Task: estimate the DFT (LDA) result for TaNb2C3 [Immm] (-1% biaxial strain in the (001) plane).
Answer: longest Ta bond length in the first coordination shell 2.192 angstrom and out-of-plane strain normal to (001) 0.658 %

Task: estimate the RPBE result for RbLiSn2Cl6 [#123] (under 3 GPa pressure).
Answer: conduction-band effective mass 0.18 m0

Task: estimate the revPBE result for a 2D form of cobalt ditelluride (CoTe2) (+2% in-plane biaxial strain).
Answer: DOS near EF (about ±0.2 eV) 0.849 states/eV per atom

Task: estimate the DFT (PBE) result for Li2SbOF5 [P31] (-0.8% biaxial strain in the (0001) plane).
Answer: atomic volume 11.4 Å³ per atom

Q: What does rVV10 give for GeBi3SbTe7 [#156]?
A: The a-axis lattice constant is 4.438 angstrom, the c is 24.16 angstrom, the crystal density is 6.908 g/cm³ and the ⟨dNN⟩ is 3.106 angstrom.

Q: What does DFT (PBE) give for TiWRu2 [#123]?
A: The DOS near EF (about ±0.2 eV) is 0.685 states/eV per atom and the average Fermi velocity is 4.756 10⁵ m/s.

Q: What does vdW-DF give for BaCuP [#194] (under uniaxial strain of -0.5% in the [0001] direction)?
A: The theoretical E_gap is 0.00 eV.

Task: estimate the CHGNet 0.3.0 (machine-learned potential) result for InGa2AlP4 [#6] (biaxial ε∥ = +1%, (010) plane).
Answer: atomic volume 22.0 Å³ per atom

Task: estimate the GFN1-xTB (tight binding) result for PbSi3Ge4 [#115].
Answer: wavenumber of the lowest-lying optical phonon at the Brillouin zone centre (negative if imaginary) 37.19 cm^-1

Q: What does SevenNet-l3i5 (machine-learned potential) give for TaVSe5 [I4mm] (at 1.5 GPa) (remark: doubtful: it relaxed to a cell whose proportions differ from the given one's by over 8%)?
A: The atomic volume is 38.3 Å³ per atom.

Q: What does PBE+U give for Gd2Pd7Si3 [#191]?
A: The a-axis lattice constant is 5.562 angstrom and the c is 15.76 angstrom.

Q: What does mBJ give for sinoite (disilicon dinitride oxide)?
A: The theoretical lowest direct bandgap is 6.636 eV.

Q: What does DFT (PBEsol) give for Mg4SeTe3 [#8] (biaxial ε∥ = +3%, (001) plane)?
A: The theoretical lowest direct bandgap is 1.937 eV.

Task: estimate the HSE06@PBE result for NaZnHI2 [Pmmm].
Answer: theoretical E_gap 1.19 eV

Task: estimate the DFT (LDA) result for B1 scandium nitride (under uniaxial strain of +2.4% in the [110] direction).
Answer: atomic volume 11.1 Å³ per atom
In experiments on unstrained ScN (Fm-3m), the volume is 10.94 Å³/atom (diffraction).

Task: estimate the DFT (PBEsol) result for ZrTiO4 [Pc] (+1.5% uniaxial strain along [100], other dimensions held) (remark: doubtful).
Answer: harmonic mean of the directional hole effective masses 2.645 m0